Bi6Cu3S10I (#62) | r²SCANh | V/N 24.1 Å3/atom; vs measured: volume = 23.98 Å³/atom (296 K, diffraction)
L12 Zr3Al | PBEsol | V/N 20.3 Å3/atom; vs measured: volume = 21.18 Å³/atom (diffraction)
lawrencite (FeCl2) (R-3m) | AM05 (remark: it relaxed far from the starting structure) | V/N 30.7 Å3/atom; vs measured: volume = 21.91 Å³/atom (diffraction)
SrAl2O4 (P21) | PBEsol | V/N 13.6 Å3/atom; vs measured: volume = 13.71 Å³/atom (diffraction)
CsDyZnTe3 (Cmcm) | r²SCAN0 | V/N 36.6 Å3/atom; vs measured: volume = 35.46 Å³/atom (153 K, diffraction)
B2 RhGa (Pm-3m) | vdW-DF2 | V/N 15.4 Å3/atom; vs measured: volume = 13.55 Å³/atom (diffraction)
α-beryllium dihydride (#72) | HSE06+D3 | V/N 7.2 Å3/atom; vs measured: volume = 8.09 Å³/atom (diffraction)
B2 ZrRu (Pm-3m) | PBE+D3 | V/N 16.9 Å3/atom; vs measured: volume = 17.21 Å³/atom (diffraction)